Calculated properties

DFT-LDA predicts that lithium orthoantimonate [I4/mmm] has a theoretical bandgap of 1.82 eV.
DFT-LDA predicts that Na5InSe2S2 [P21] (+1% uniaxial strain along [001]) has a harmonic mean of the directional hole effective masses of 0.515 m₀.
In the lab, unstrained Ni2P (P-62m) shows a band gap of 0 eV (metallic, no gap). r2SCAN meta-GGA gives hexagonal dinickel phosphide (-2.4% uniaxial strain along [0001]) a theoretical bandgap of 0.00 eV.
r2SCAN meta-GGA gives ordered Si0.5Ge0.4Sn0.1 [R3m] (at 1 GPa) an average volume per atom of 22.2 Å3/atom.
HSE06@PBE predicts that the magnesium tin zinc oxide MgSn2ZnO4 [I4mm] has a theoretical Eg^dir of 2.284 eV.
As measured, unstrained ScCo3B2 (P6/mmm) has a volume of 10.23 Å³/atom (diffraction). PET-MAD-S 1.6 (machine-learned potential) gives the scandium cobalt boride ScCo3B2 [P6/mmm] (-1.5% biaxial strain in the (11-20) plane) an average volume per atom of 9.8 Å3/atom.
DFT (PBEsol) gives Ti2GaAl [Cmmm] a lowest optical phonon frequency at Γ (imaginary shown as negative) of 125.6 cm-1.
r2SCAN meta-GGA gives an atomically thin sheet of cadmium manganese chloride CdMnCl4 an E_vac − E_VBM of 6.76 eV.
r2SCAN meta-GGA predicts that K2ReF4Cl2 [P4/mmm] has a theoretical bandgap of 0.00 eV.
DFT (PBE) gives zinc-blende Si0.5Ge0.5 an energy per atom referenced to the Cc structure of 10.32 meV atom⁻¹.
r²SCAN+D3(BJ) predicts that dilithium sulfide [Pn-3m] has a theoretical Eg^dir of 3.630 eV.
DFT (PBE) gives the gallium aluminum nitride Ga2AlN3 [Cc] (-3% biaxial strain in the (001) plane, other dimensions held) a harmonic mean of the directional hole effective masses of 0.510 m₀, an energy difference ΔE with respect to the unstrained lattice of 31.84 meV atom⁻¹ and a mean in-plane stress σ∥ (positive = tensile) of -15.77 GPa.
SevenNet-0 (machine-learned potential) predicts that Pb2Si2CGe3 [Pm] (remark: without LO-TO splitting) has a highest optical phonon frequency at Γ of 665 cm-1.
PBE0@PBE gives Zn5HgTe6 [P3m1] a theoretical Eg^dir of 1.785 eV.
EAM (force field) predicts that the Ti-Ta compound TiTa [Cmmm] (-2.4% uniaxial strain along [100]) (remark: without LO-TO splitting) has a highest optical phonon frequency at Γ of 246 cm-1.
DFT-LDA predicts that In2Ga2N3Sb [P3m1] has an average DOS within approximately ±0.2 eV of the Fermi level of 0.167 states/eV per atom.
r²SCAN+rVV10 gives the Ru-Ni-Al compound RuNi6Al [P4/mmm] a net spin moment of 0.68 μ_B/atom.
r2SCAN meta-GGA gives the Ni-Al compound Ni2Al3 [P-3m1] (on the lattice of Pt2Al3) an average DOS within approximately ±0.2 eV of the Fermi level of 0.266 states/eV per atom.
Stillinger-Weber (force field) predicts that an atomically thin sheet of molybdenum(IV) selenide (-1.2% uniaxial strain in its plane, at right angles to a shortest lattice vector) has an energy difference ΔE with respect to the unstrained lattice of 1.485 meV atom⁻¹ and a uniaxial stress (tension positive) of -1.251 N/m.
DFT (PBEsol) predicts that FeMn3Zn4 [P4/mmm] has a net spin moment of 1.33 μ_B/atom.
PET-MAD-S 1.6 (machine-learned potential) gives LiZnN [P-43m] a Voigt–Reuss–Hill shear modulus of 77.17 GPa, a Young's modulus (Voigt–Reuss–Hill average) of 186.8 GPa, a highest phonon frequency at q = 0 for the cell used in the calculation of 555.8 cm-1, a configurational energy (F-43m ordering taken as zero) of 61.90 meV atom⁻¹, a Poisson's ratio from the Hill-averaged bulk and shear moduli of 0.211 and a longitudinal wave velocity of the polycrystalline aggregate of 6.642 km/s.
In experiments on unstrained SiC (3C, F-43m), the smallest direct gap is 6.0 eV (298 K). PBE0 predicts that 3C-carborundum [F-43m] (+2.4% uniaxial strain along [001]) has a theoretical Eg^dir of 6.498 eV.
In the lab, ZnCu (Pm-3m) shows a volume of 12.77 Å³/atom (diffraction). PET-OMAD-S (machine-learned potential) gives ZnCu [P4mm] an average volume per atom of 12.4 Å3/atom.
DFT (PBE) gives ordered Sn0.5Ge0.5 [P63/mmc] an average volume per atom of 25.1 Å3/atom.